Simulation summary

With PBE0, we obtain for a vacancy–Na defect pair (V$_\text{Zn}$–Na$_\text{Zn}$) in zinc monoxide (remark: the host may rearrange around Na_Zn–v_Zn(0)) a metastable (0/−) defect level above the top of the valence band of 1.60 eV.
With r²SCAN+U, we obtain for the (001) surface of Cr1 F4 Mn1 [P2$_{1}$/c, #14] (outermost layer F, subsurface F and MnCr) a m$_{loc}$ of the uppermost Mn sites of 4.12 Bohr magnetons and a m$_{loc}$ of the uppermost Cr sites of 3.02 Bohr magnetons.
With HSE06 hybrid DFT, we obtain for the (010) surface of Al4 Ba3 O9 [P$\bar{1}$, #2] (outermost layer Ba, subsurface O, from the bulk band edges) an ionisation energy of 5.09 eV.
Calculations on the (110) surface of L12 MnNi$_{3}$ [Pm$\bar{3}$m, #221] (outermost layer 2 Ni, subsurface MnNi) with r2SCAN meta-GGA yield a workfunction of 4.32 eV.
With HSE06 hybrid DFT, we obtain for the (101) surface of Mg3 Se2 Te1 [Cc, #9] (outermost layer Mg, subsurface MgTeSe$_{2}$, from the bulk band edges) a CBM depth below vacuum of 3.24 eV.
With r²SCAN+rVV10 with HSE06 band edges, we obtain for a substitutional Si impurity at the Al site in Al1 In1 Te3 [Cc, #9] a number of unpaired electrons (q = +1) of 0.00, a number of unpaired electrons (q = 0) of 1 and a number of unpaired electrons (q = -1) of 0.00.
Calculations on a Rb-site vacancy in P6 Rb4 Se18 Th2 [P$\bar{1}$, #2] (Wyckoff 2i, at 0.3 0.83 0.65 in direct coordinates) with HSE06 hybrid DFT (remark: further charges may be stable) yield a (0/−) defect level above the top of the valence band of 0.33 eV and a (0/−) defect level below the bottom of the conduction band of 2.00 eV.
Calculations on Mn1 Nb1 S5 [P2$_{1}$/m, #11] with r²SCAN+rVV10 yield an interlayer distance in the bulk crystal of 7.99 angstrom and a closest interlayer contact distance of 3.32 angstrom.
Calculations on a neutral Ag-site vacancy in Ag2 Be1 Si1 Te4 [I$\bar{4}$, #82] (under Ag-rich growth conditions, 2a site at x = 0, y = 0, z = 0) with r²SCAN+rVV10 yield a formation energy of 0.38 eV.
With r²SCAN with HSE06 band edges, we obtain for a substitutional Si impurity at the Sb site in Ba4 O19 Sb6 [I23, #197] (remark: further charges may be stable) a PL FWHM (300 K, electron capture, initial charge 0) of 0.51 eV.
With r2SCAN meta-GGA, we obtain for a disordered solid solution of Cu$_{1-x}$Au$_{x}$ (x = 0.254) [Fm$\bar{3}$m, #225] a ΔH$_{mix}$ of -2.5 meV atom⁻¹, a regular solution parameter Ω of -0.013 eV per shared site, a density ρ of 12.32 g/cm^3 and a unit-cell volume increase over the Vegard value of 2.4 %.
With r2SCAN meta-GGA, we obtain for the (110) surface of B20 osmium monosilicide (outermost layer Si, subsurface OsSi) a directionally averaged tensile surface stress of 4.9 N/m.
With RPA+ on r²SCAN's orbitals, we obtain for a neutral O vacancy (on the site with bonds of Zr 2.03, Hf 2.13, Zr 2.16 Å) in HfZrO4 (ordered ferroelectric, charge 0) (remark: this method missed its lab check) an E$_{f}$ (μ = 1/2 E(O$_{2}$), free molecule) of 6.71 eV.
With r2SCAN meta-GGA, we obtain for La-326 [I4/mmm, #139] a volume of 13.8 Å^3/atom. Experimentally, it has a volume of 13.83 Å³/atom (298 K, diffraction).
Calculations on N on O's site in CaAlSiO4F [C2/c] (site 8f at 0.1 0.21 0.61) with r²SCAN with HSE06 band edges yield a zero-phonon line energy E$_{ZPL}$ for capture of an electron by the defect with charge 0 of 4.33 eV, a relaxation energy for electron capture in charge state 0 of 1.49 eV, a mean phonon energy ħω for electron capture at q = 0 of 77 meV, a lower bound on the Huang–Rhys factor S for electron capture in charge state 0 of 19.4, a classical nonradiative multiphonon (NMP) barrier for electron capture in charge state 0 of 1.36 eV and a PL band maximum ħω_max for radiative capture of a CBM electron in charge state 0 of 2.85 eV.
Calculations on a neutral B-site vacancy in quartz-type boron orthophosphate (B-rich growth conditions) with r2SCAN meta-GGA yield a formation energy of 12.19 eV.